First-principles data

tetragonal ScHf2NbO8 (I-4) / DFT-PBEsol / mean atomic volume: 10.8 Å³ per atom
rhombohedral ZnRhF6 (R-3), +1.6% equibiaxial strain in (0001) / SevenNet-0 (machine-learned potential) / mean atomic volume: 13.7 Å³ per atom
tetragonal Mn2PtGe (P4/mmm), -2.4% uniaxial deformation along [100] / SevenNet-0 (machine-learned potential) / mean atomic volume: 14.7 Å³ per atom
tetragonal Ni2InAuSn2 (P-4m2), at the lattice parameters of Cu2InAuSn2 / DFT-HSE06 / min. optical phonon freq. at Γ (imag. as negative): 55.91 cm^-1
rhombohedral mercuric oxide (R3m) / DFT-HSE06 / average DOS within approximately ±0.2 eV of the Fermi level: 0.045 states/eV per atom
hexagonal W3Ru5 (P-6m2) / DFT-r2SCAN / average DOS within approximately ±0.2 eV of the Fermi level: 0.864 states/eV per atom
orthorhombic K2ZnS2 (Ibam) / DFT-PBEsol / min. optical phonon freq. at Γ (imag. as negative): 87.08 cm^-1
rhombohedral Pb3Sn2SeTe4 (R3m) / DFT-r2SCAN (remark: doubtful) / electron effective mass: 0.14 m₀
tetragonal Hf2CN (P4/nmm) / GAM / average DOS within approximately ±0.2 eV of the Fermi level: 0.191 states/eV per atom
Ga4AlAs2P3 (Imm2) / GW (G0W0@r²SCAN) / computed minimum direct band gap: 2.285 eV
GaAlInB2N5 (Cm) / DFT-PBEsol / static dielectric constant κ: 14.1
CsLiCdSe2 (I-4m2) / DFT-PBEsol / mean atomic volume: 27.4 Å³ per atom
trigonal MgHg3S4 (P3m1), applied [1-100]–[0001] shear of +4.5% / DFT-HSE06 / computed E_gap: 0.97 eV
KAg3TiSe4 (P-43m) / r²SCAN+D3(BJ)-ATM / direction-averaged hole mass mh (harmonic mean): 0.644 m₀
hexagonal Zr2Se (P6_3/mmc) / DFT-HSE06 / mean atomic volume: 21.6 Å³ per atom [experiment: Zr2Se (Pnnm): volume 19.91 Å³/atom (diffraction)]
monoclinic SrCaO4 (C2) / DFT-HSE06 / computed minimum direct band gap: 5.600 eV / direction-averaged hole mass mh (harmonic mean): 1.510 m₀